DFT results

compound  symmetry  case  functional  remark  result  experiment
Cu$_3$Nb$_2$O$_8$  P$\bar{1}$  point defect In$_\text{Cu}$ (site 1 of 2), 1/6 substitution  DFT-PBEsol  not the ground state; doubtful: two programs disagree under PBEsol  electronic DOS in a window of about ±0.4 eV centered on the Fermi energy 0.263 states/eV per atom; near-E$_F$ spin polarization -64.55 %; net spin magnetization integrated over the cell 4 μB  -
Hf2PtSe3Te3  -  sheet  DFT-PBEsol  -  theoretical maximum gap around the Fermi energy 0.310 eV; theoretical gap between the highest occupied and lowest unoccupied levels 0.310 eV  -
AuAlS$_2$  P4$_2$/m  (101) face, 4.2 Å thick film  MACE-MPA-0 (machine-learned potential)  -  E$_{surf}$ 0.33 J/m2  -
BeH$_2$  I$\bar{4}$2d  (110) face, 13.9 Å thick film  DFT (LDA)  -  electron affinity (EA) 2.50 eV  -
SrLaAg10  Pmmm  neutral Ag vacancy (site 2 of 5), 24-atom cell, from the pure elements  PET-OMat-S (machine-learned potential)  -  defect formation energy 0.72 eV  -
SmBi$_2$O$_4$Br  P4/mmm  neutral point defect H$_\text{i}$, 32-atom supercell  DFT-PBEsol  -  maximum change in position of a host atom 0.272 Å  -
Li4RuH6  R-3c  neutral Ru-on-Li antisite (8-fold site), 44-atom cell  DFT (r2SCAN)  -  mean outward relaxation of the nearest neighbours around the defect -0.060 Å; maximum change in position of a host atom 0.286 Å  -
Ti$_4$NbNi$_3$Ge$_4$  Pm  -  hybrid DFT (HSE06)  -  electronic DOS in a window of about ±0.4 eV centered on the Fermi energy 0.486 states/eV per atom  -
PtIn5  Fmmm  -  DFT-PBEsol  -  cell length a 9.923 Å; unit cell dimension b 9.934 Å; lattice constant c 11.02 Å  -
La$_3$Pt$_2$NiSn$_3$  P$\bar{6}$2m  -  DFT-PBEsol  without LO-TO splitting  highest phonon wavenumber at q = 0 (without LO–TO splitting) 187 1/cm  -
TaSe$_2$  P$\bar{6}$m2  point defect O$_\text{Se}$ (site 3 of 4), dopant: O, 12.5%  HSE06+D3(BJ)  -  electronic DOS in a window of about ±0.4 eV centered on the Fermi energy 0.537 states/eV per atom  -
Zr$_2$Ir$_3$PtSi$_4$  P$\bar{4}$m2  neutral point defect Pt$_\text{Ir}$ (5-fold site), 30-atom supercell  DFT-PBEsol  -  electronic DOS in a window of about ±0.4 eV centered on the Fermi energy 0.373 states/eV per atom  -
CsLaTe$_2$  P6$_3$/mmc  point defect Bi$_\text{Te}$, dopant: Bi, 6.25%  DFT (r2SCAN)  -  theoretical maximum gap around the Fermi energy 1.246 eV; theoretical gap between the highest occupied and lowest unoccupied levels 0.000 eV  -
BaZrN$_2$  I$\bar{4}$2d  point defect C$_\text{N}$, dopant: C, 25%  DSH  -  theoretical maximum gap around the Fermi energy 0.911 eV; net spin magnetization integrated over the cell 1 μB; max. atomic spin moment m$_s$ 0.354 μB  undoped BaZrN2 (P4/nmm): band gap = 1.97 eV (polycrystal, optical absorption edge)
Mn$_6$FeCo$_5$  Immm  (001) face, 5.9 Å thick film  DFT (r2SCAN)  -  electronic DOS in a window of about ±0.2 eV centered on the Fermi energy 0.668 states/eV per atom; near-E$_F$ spin polarization -44.00 %; max. atomic spin moment m$_s$ 3.720 μB  -
Zr3TaTe8  R-3m  -  optPBE-vdW  -  electronic DOS in a window of about ±0.4 eV centered on the Fermi energy 0.449 states/eV per atom  -
TiTaW$_2$  P$\bar{3}$m1  neutral point defect Ti$_\text{W}$ (next to 4 Ta, 3 Ti and 1 W), 36-atom cell, chemical potentials of the pure elements  r²SCAN+SOC  doubtful: it includes the strain energy of another functional's geometry  defect formation energy 0.19 eV  -
LaCu$_2$F$_6$  C2/m  (110) face, 11.1 Å thick film  DFT-PBEsol  -  WF 5.11 eV  -
Nb$_2$IrRh  P4/mmm  neutral point defect H$_\text{i}$, 32-atom cell, chemical potentials of the pure elements  vdW-DF-C09  doubtful: it includes the strain energy of another functional's geometry  defect formation energy -0.18 eV  -
Zr$_6$AlC$_4$  P2$_1$/m  point defect Cd$_\text{Al}$, 1/4 substitution  PET-OMat-S (machine-learned potential)  -  energy of substitution 0.93 eV  -
Rh$_{12}$CoNi$_3$  P4/mmm  point defect Ir$_\text{Rh}$ (site 1 of 5), dopant: Ir, 8.33%  optB86b-vdW+SOC  -  electronic DOS in a window of about ±0.4 eV centered on the Fermi energy 1.488 states/eV per atom; max. atomic spin moment m$_s$ 1.571 μB; largest single-atom μ$_{orb}$ (magnitude) 0.071 μB  -
InAl$_4$As$_3$Sb$_2$  Imm2  (010) face, 6.3 Å thick film  hybrid DFT (HSE06)  -  theoretical minimum direct band gap 0.905 eV  -
MgCd$_2$Hg$_2$S$_5$  Imm2  (100) face, 8.2 Å thick film  DFT (r2SCAN)  -  E$_{surf}$ 0.40 J/m2  -
La2SbBr2  P-3m1  -  optB88-vdW  -  electronic DOS in a window of about ±0.4 eV centered on the Fermi energy 0.445 states/eV per atom  -